Calculated properties

At the LDA level, NaSnAs in R3m, No. 160 shows an atomic volume of 26.0 Å^3/atom.

According to PBEsol, InGaAl2Sb4 in P3m1, No. 156 has an atomic volume of 30.3 Å^3/atom.

According to r2SCAN, Ta2TiRh9 in P-3m1, No. 164 has an atomic volume of 14.3 Å^3/atom.

According to r2SCAN, Hg2Zn3S2Te3 in R3m, No. 160 (+1% biaxial strain in the (10-10) plane) has an atomic volume of 27.7 Å^3/atom.

According to PBEsol, ordered Al0.5Ga0.5P in Pmn2_1, No. 31 has an atomic volume of 20.3 Å^3/atom.

At the PET-OMat-S+D3(BJ) (machine-learned potential) level, MgAl2S4 in R-3m, No. 166 shows an atomic volume of 20.2 Å^3/atom. Experimentally, MgAl2S4 (Pnma) has a volume of 19.10 Å³/atom (diffraction).

At the PBEsol level, BaCuTe2 in I-4m2, No. 119 shows an atomic volume of 29.0 Å^3/atom.

At the PBEsol level, wurtzite GaN shows an atomic volume of 11.4 Å^3/atom. Measurements on GaN (P63mc) find a volume of 11.52 Å³/atom (diffraction).

According to HSE06, YNb2Ge2 in I4/mmm, No. 139 has an atomic volume of 19.4 Å^3/atom.

According to PET-MAD-S 1.6 (machine-learned potential), K4HClBr2 in P2/m, No. 10 (+2.25% biaxial strain in the (001) plane) has an atomic volume of 32.6 Å^3/atom.

According to PBEsol, BaSe2 in I4/mcm has an atomic volume of 30.2 Å^3/atom. Experiment gives BaSe2 (C2/c) a volume of 33.10 Å³/atom (diffraction).

According to PBEsol, Ta4Nb4CoRu in Cmmm, No. 65 (remark: doubtful: it relaxed to a cell whose proportions differ from the given one's by over 8%) has an atomic volume of 16.4 Å^3/atom.

At the WC level, LiSc2TaO6 in R3, No. 146 (+2.25% biaxial strain in the (0001) plane) shows an atomic volume of 11.7 Å^3/atom.

According to HSE06, kesterite Ag2ZnSiS4 has an atomic volume of 21.1 Å^3/atom.

At the optB88-vdW level, ScAuAg2 in I4/mmm shows an atomic volume of 18.2 Å^3/atom.

At the MACE-MPA-0 (machine-learned potential) level, CaLa2ZrO6 in R-3, No. 148 shows an atomic volume of 15.4 Å^3/atom.